First-principles data

ordered Sn₀.₂₅Si₀.₇₅ (#115) by GFN1-xTB (tight binding) → softest optical mode frequency at q = 0 (negative if unstable) 73.87 cm⁻¹
PtO₂, 2D sheet by DFT-LDA → softest optical mode frequency at q = 0 (negative if unstable) 507.8 cm⁻¹
ordered Ga₀.₅Al₀.₅P (#160), lattice fixed to that of GaAlAs₂ by DFT (PBE) → softest optical mode frequency at q = 0 (negative if unstable) 102.4 cm⁻¹
ordered GaP₀.₅Sb₀.₅ (#115), ε_biax = +1% in the (001) plane by DFT (PBEsol) → softest optical mode frequency at q = 0 (negative if unstable) 65.73 cm⁻¹
2H-InAs by DFT (PBE) → softest optical mode frequency at q = 0 (negative if unstable) 39.30 cm⁻¹
Ta2Nb4C3 (Cm) by MACE-MPA-0 (machine-learned potential) → softest optical mode frequency at q = 0 (negative if unstable) 114.8 cm⁻¹
corundum-type In₂O₃ (#167), ε_biax = -2% in the (0001) plane by DFT (PBE) → softest optical mode frequency at q = 0 (negative if unstable) 119.1 cm⁻¹
CaFCl (#129), lattice fixed to that of SrFCl by DFT (PBE) → softest optical mode frequency at q = 0 (negative if unstable) 32.53 cm⁻¹, average high-frequency dielectric constant 2.865, long-wavelength index of refraction (isotropic average) 1.693, extraordinary minus ordinary refractive index -0.028; vs lab value: unstrained CaFCl (rorisite, P4/nmm): refractive index = 1.668 (at 589 nm, in the basal plane)
beta-Si₃N₄, input structure in space group P63/m by DFT (PBE) → softest optical mode frequency at q = 0 (negative if unstable) 176.8 cm⁻¹, average high-frequency dielectric constant 4.267, long-wavelength index of refraction (isotropic average) 2.066, extraordinary minus ordinary refractive index 0.020; vs lab value: electronic permittivity = 4, refractive index = 2.05 (β, at 589 nm, least principal value)
MgZnO2 (C2/m) by DFT (PBEsol) → softest optical mode frequency at q = 0 (negative if unstable) 125.5 cm⁻¹, average high-frequency dielectric constant 4.267, long-wavelength index of refraction (isotropic average) 2.066
ordered Sc₀.₅In₀.₅N (#166) by rev-vdW-DF2 → softest optical mode frequency at q = 0 (negative if unstable) 132.1 cm⁻¹
Cs₄HfGeCl₁₂ (#166) by r2SCAN meta-GGA → softest optical mode frequency at q = 0 (negative if unstable) 26.35 cm⁻¹, average high-frequency dielectric constant 2.755, long-wavelength index of refraction (isotropic average) 1.660
Si₂CGe (#115), ε_biax = +2% in the (001) plane by GFN1-xTB (tight binding) → softest optical mode frequency at q = 0 (negative if unstable) 156.2 cm⁻¹
Cd₄Mn₂Se₃Te₃ (#6) by PET-OMat-S+D3(BJ) (machine-learned potential) → softest optical mode frequency at q = 0 (negative if unstable) 22.48 cm⁻¹
NbCo₂Pt (#123) by DFT (PBEsol) → softest optical mode frequency at q = 0 (negative if unstable) 130.9 cm⁻¹
SiC (#194), at a pressure of 2 GPa by r²SCAN+rVV10 → softest optical mode frequency at q = 0 (negative if unstable) 30.97 cm⁻¹
CuAlTe2 (I-42d), +1.2% uniaxial strain along [110] by DFT (PBE) → softest optical mode frequency at q = 0 (negative if unstable) 57.28 cm⁻¹
MgScTe₂I (#10) by PET-OMAD-S (machine-learned potential) → softest optical mode frequency at q = 0 (negative if unstable) -133.2 cm⁻¹
Ru3Co2Ga5 (R-3m) by SevenNet-0 (machine-learned potential) → softest optical mode frequency at q = 0 (negative if unstable) 75.14 cm⁻¹
Ta₃SbSe₁₆I₂ (#22) by PET-OMat-S (machine-learned potential) → softest optical mode frequency at q = 0 (negative if unstable) 27.02 cm⁻¹
MgAg₂Al (#225) by PET-OMat-S (machine-learned potential) → softest optical mode frequency at q = 0 (negative if unstable) 89.73 cm⁻¹
AgCl (#186) by SCAN → softest optical mode frequency at q = 0 (negative if unstable) 83.25 cm⁻¹
CdHgZn₂S₄ (#156), ε_biax = +2.4% in the (0001) plane by DFT (PBEsol) → softest optical mode frequency at q = 0 (negative if unstable) 27.60 cm⁻¹
α-Mg, at a pressure of 4 GPa by SCAN → softest optical mode frequency at q = 0 (negative if unstable) 144.0 cm⁻¹